Calculated properties

trigonal MgZn2F6 [P-31m, trigonal]; hybrid DFT (HSE06); calculated smallest direct band-gap energy E_g,dir: 7.51 eV
rhombohedral Ca2AsCl [R-3m, rhombohedral]; hybrid DFT (HSE06); calculated smallest direct band-gap energy E_g,dir: 2.13 eV
hexagonal LiBC [P6_3/mmc, hexagonal]; r2SCAN+rVV10; formation enthalpy: -0.45 eV per atom
hexagonal La2ThSi4 [P6/mmm, hexagonal]; r2SCAN+rVV10; magnetic moment per atom: 0.00 Bohr magnetons per atom
cubic Hg3Te2Cl2 [I2_13, cubic]; DFT (r2SCAN); average volume per atom: 30.2 Å³/atom [lab value: volume = 29.01 Å³/atom (diffraction)]
hexagonal BaIr3B2 [P6/mmm, hexagonal], (11-21) surface plane; DFT (PBE); E_surf: 1.28 J/m²
β-CoO2H; r2SCAN+U; magnetic moment per atom: 0.00 Bohr magnetons per atom
rhombohedral ordered In0.5Al0.5F3 [R-3, rhombohedral], (01-12) surface plane, against: InP; HSE06, with the vacuum from r2SCAN; ionisation potential at the HSE06 level: 12.48 eV; HSE06 electron affinity: 4.74 eV
0.95 µm of GaAs, doped to 1e15 cm⁻³; VASP (PBE); V_BR: 23.0 V; common logarithm of the tunnelling current at the onset of breakdown: 2.79 A/cm²; electron drift velocity under breakdown conditions: 0.551 10⁷ cm/s; electric field for a hole ionisation coefficient of 10⁴ cm⁻¹: 0.215 MV/cm
orthorhombic BaB4O7 [Pmn2_1, orthorhombic]; DFT (r2SCAN); calculated bandgap: 7.55 eV
cubic MgNi3B [Pm-3m, cubic]; DFT (r2SCAN); formation enthalpy: -0.23 eV per atom
ZrCuGe2 [P4/nmm]; DFT (r2SCAN); mass per unit volume: 7.55 g/cm^3; decomposition energy (negative if stable): -15 meV atom⁻¹; cohesion energy: 4.84 eV per atom; DOS at E_F: 0.40 per eV per atom